Calculated properties

Crystal; Space group; Case; Theory; Remark; Result; measured
bismuth telluride iodide; C2/m, monoclinic; -; r²SCAN+D4; -; calculated minimum direct energy gap 1.420 eV; BiTeI (P-3m1): band gap 0.38 eV
Cs₂P₂SO₅; Imm2, orthorhombic; ε_biax = +1% in the (001) plane; DFT-PBEsol; -; "min. optical phonon freq. at Γ (imag. as negative) -53.78 cm-1; average high-frequency dielectric constant 2.425; orientationally averaged refractive index in the long-wavelength limit 1.557"; -
AlGa₃NAs₃; Pm, monoclinic; (001) in-plane biaxial strain of +1%, no out-of-plane cell relaxation; DFT-PBEsol; -; calculated VBM–CBM gap 0.00 eV; -
TiZr₃Se₂Te₆; P2/m, monoclinic; ε_biax = -1% in the (001) plane; rVV10; -; "electronic density of states near the Fermi level (within about 0.4 eV) 0.389 states/eV per atom; total energy per atom referenced to zero strain 1.275 meV per atom; mean biaxial stress (tension positive) -0.687 GPa"; -
hafnium titanate; P2/c, monoclinic; lattice parameters set to HfZrO₄ values; DFT-HSE06; -; calculated minimum direct energy gap 4.206 eV; -
zinc aluminum selenide; P4̄2m, tetragonal; +1.5% uniaxial strain parallel to [110]; DFT-PBEsol; -; atomic volume 23.6 Å^3/atom; unstrained ZnAl2Se4 (I-4): volume 23.58 Å³/atom (diffraction)
Ti6W3Ni2Pd; Immm; -; optPBE-vdW; doubtful: it includes the strain energy of another functional's geometry; heat of formation -0.22 eV per atom; -
SrPbCl4; P4/mmm; -; SevenNet-0 (machine-learned potential); -; min. optical phonon freq. at Γ (imag. as negative) 27.00 cm-1; -
HgNaSbS₄; I4̄, tetragonal; -; DFT (LDA); -; directional harmonic mean hole mass ⟨1/m_h*⟩⁻¹ 1.450 m_0; -
Sc₂BaTe₄; Cccm, orthorhombic; -; DFT-HSE06; -; calculated minimum direct energy gap 2.362 eV; -
IrBaCsH₆; F4̄3m, cubic; -; DFT-r2SCAN; -; conduction-band effective mass 1.11 m_0; -
AlAg; Pmmn, orthorhombic; -; SCAN; -; electronic density of states near the Fermi level (within about 0.4 eV) 0.239 states/eV per atom; -
Sr2AsI; R-3m; +1.5% uniaxial strain along [1-100]; CHGNet 0.3.0+D3(BJ) (machine-learned potential); -; min. optical phonon freq. at Γ (imag. as negative) 70.55 cm-1; -
Hf2NbSe2Te4; P3m1; -; rVV10; -; "elastic modulus C33 45.27 GPa; elastic modulus C44 13.84 GPa; Poisson's ratio (Voigt–Reuss–Hill average) 0.228"; -
ZnPbCdMgSe₄; I4̄, tetragonal; -; PBEsol+U; -; conduction-band effective mass 0.41 m_0; -
Nb4SiCN2; Pmm2; -; DFT-PBEsol; -; "theoretical density 7.426 g/cm³; mean nearest-neighbour (NN) spacing 2.267 Å; a-axis length 2.960 Å; unit cell dimension b 6.118 Å; length of lattice vector c 5.430 Å; average Nb-site bond length (6 nearest neighbors) 2.336 Å"; -
Al₅P₄Sb; R3m, rhombohedral; ε_biax = +1% in the (0001) plane; DFT-r2SCAN; -; atomic volume 22.4 Å^3/atom; -
RhKSe₂; R3m, rhombohedral; -; TASK; -; directional harmonic mean hole mass ⟨1/m_h*⟩⁻¹ 1.320 m_0; -
SnZnLi₂SeTe₃; Cm, monoclinic; -; MACE-MPA-0 (machine-learned potential); -; min. optical phonon freq. at Γ (imag. as negative) 49.21 cm-1; -
MoTi₂Cd; P4/mmm, tetragonal; -; DFT-r2SCAN; doubtful; ω_p ∥ c 3.811 eV; -
PtIr; Pmma, orthorhombic; lattice parameters set to CoPt values; HSEsol; without LO-TO splitting; ω_max(Γ) 224 cm-1; -
Al₂PSb; R3̄m, rhombohedral; -; DFT-PBEsol; -; atomic volume 19.3 Å^3/atom; -
SrPt5; P6/mmm; +2.4% biaxial strain in the (10-10) plane; DFT-HSE06; without LO-TO splitting; ω_max(Γ) 210 cm-1; -
Sc₂SbBi; P6₃/mmc, hexagonal; -; DFT-HSE06; -; "elastic modulus C33 114.1 GPa; elastic modulus C44 56.32 GPa; Poisson's ratio (Voigt–Reuss–Hill average) 0.251; longitudinal acoustic velocity (polycrystalline average) 4.294 km s⁻¹; shear sound speed (polycrystalline) 2.477 km s⁻¹; Debye characteristic temperature from elastic data 275.2 K"; -